1. Ga in Cmce, No. 64, (001)-plane biaxial strain: -3.6%: RPBE (remark: without LO-TO splitting) highest zone-center phonon frequency 230 cm⁻¹ [experiment: unstrained Ga (Cmce): highest zone-centre phonon = 246 cm⁻¹ (Raman scattering)]
2. TaSe2 in P6_3/mmc, No. 194: PBE+D3(BJ) volume 21.5 Å³ per atom [experiment: volume = 21.58 Å³/atom (diffraction)]
3. cubic CaZrO3 in Pm-3m, No. 221: PET-MAD-S 1.6 (machine-learned potential) volume 13.9 Å³ per atom [experiment: volume = 12.99 Å³/atom (diffraction)]
4. AlGaZnO4 in R3m: DFT (PBE) density 5.021 g/cm³, mean distance to the nearest neighbour 1.946 Å, lattice constant a 3.156 Å, lattice constant c 26.01 Å, mean distance from the Al site to its 6 nearest neighbours 2.039 Å
5. ordered Cd0.5Zn0.5Se0.5Te0.5 in R3m, No. 160, (10-10)-plane biaxial strain: -1.2%: DFT (r2SCAN) volume 28.4 Å³ per atom
6. MgAu2SiS4 in Pmn2_1, No. 31: DFT (PBE) (remark: doubtful) hole mass (harmonic mean over directions) 0.712 m_e
7. LaYAl2O6 in R32, -3% uniaxial strain along [0001], other dimensions held: HSE06@PBE theoretical band gap 6.63 eV
8. Cs2AuCoF6 in Fm-3m, No. 225: PET-OMat-S (machine-learned potential) volume 17.4 Å³ per atom
9. SiO2 in P3_121, No. 152: DFT (PBE) theoretical band gap 5.71 eV [experiment: band gap = 9.0 eV (quartz, approximate)]
10. InH2F in P4/mmm, No. 123, (001) plane strained biaxially by -1.5%, remaining dimensions unchanged: PET-MAD-S 1.6 (machine-learned potential) energy relative to the unstrained cell 3.398 meV/atom, mean in-plane stress, positive in tension -2.528 GPa
11. Mg3Hg2ZnSe6 in P3m1, No. 156: PET-OMAD-S (machine-learned potential) formation energy -0.77 eV per atom
12. CsF in F-43m, No. 216: DFT-LDA volume 32.0 Å³ per atom [experiment: CsF (Fm-3m): volume = 27.11 Å³/atom (diffraction)]
13. PbTiO2S in P4/mmm, No. 123: DFT (r2SCAN) density 6.880 g/cm³, mean distance to the nearest neighbour 2.237 Å, lattice constant a 3.947 Å, lattice constant c 4.944 Å, mean distance from the Pb site to its 4 nearest neighbours 2.791 Å
14. ordered TiSnS3.5Se0.5 in P3m1, No. 156: PBE+D3(BJ) (remark: doubtful: the cell's symmetry or starting geometry may have kept it from a lower structure) mean distance to the nearest neighbour 2.506 Å, shortest distance from Ti to its first shell of neighbours 2.419 Å, longest distance from Ti to its first shell of neighbours 2.592 Å
15. ordered HfTa0.5Nb0.5N2 in P2/m, No. 10, pressurized to 8 GPa: MS2 theoretical band gap 0.00 eV
16. KTaO3 in Pm-3m, No. 221, (001)-plane biaxial strain: -1.6%: DFT (PBEsol) density 7.194 g/cm³, mean distance to the nearest neighbour 2.134 Å, shortest distance from O to its first shell of neighbours 1.963 Å, longest distance from O to its first shell of neighbours 2.007 Å, strain normal to the (001) plane 0.576 % [experiment: unstrained KTaO3 (cubic, Pm-3m): density = 7.015 g/cm³ (single crystal)]
17. Th2Al in I4/mcm, No. 140: rev-vdW-DF2 density of states within about 0.2 eV of the Fermi level 1.022 states/eV per atom
18. Cs2PbSnBr6 in Fm-3m, No. 225, +0.8% [001] uniaxial strain: DFT (r2SCAN) density 4.345 g/cm³, mean distance to the nearest neighbour 3.169 Å, shortest distance from Cs to its first shell of neighbours 4.155 Å, longest distance from Cs to its first shell of neighbours 4.174 Å, mean transverse strain -0.098 %
19. HfSe2 in Pa-3: hybrid DFT (HSE06) (remark: doubtful: the step to a band edge, which was taken from another method's bands, may not hold here) theoretical smallest direct gap 0.817 eV [experiment: HfSe2 (1T, P-3m1): smallest direct gap = 2.02 eV (reflectivity)]
20. In3ScO6 in R3, No. 146, (0001)-plane biaxial strain: -2.25%: hybrid DFT (HSE06) theoretical band gap 3.86 eV
21. MnFe2Ni9 in P-3m1, -0.75% uniaxial strain along [1-100]: DFT (PBEsol) net magnetic moment 1.18 μB per atom
22. ordered MoS0.25Se1.25Te0.5 in Pm, No. 6, -2.25% [010] uniaxial strain: PBE+D3(BJ) longest distance from Se to its first shell of neighbours 2.542 Å, mean transverse strain 0.406 %
23. AgCu2AuSn2 in I4mm, No. 107, pressurized to 4.5 GPa: DFT-LDA density of states within about 0.2 eV of the Fermi level 0.300 states/eV per atom
24. HfCd2 in P63/mmc: DFT (PBE) density of states within about 0.4 eV of the Fermi level 0.954 states/eV per atom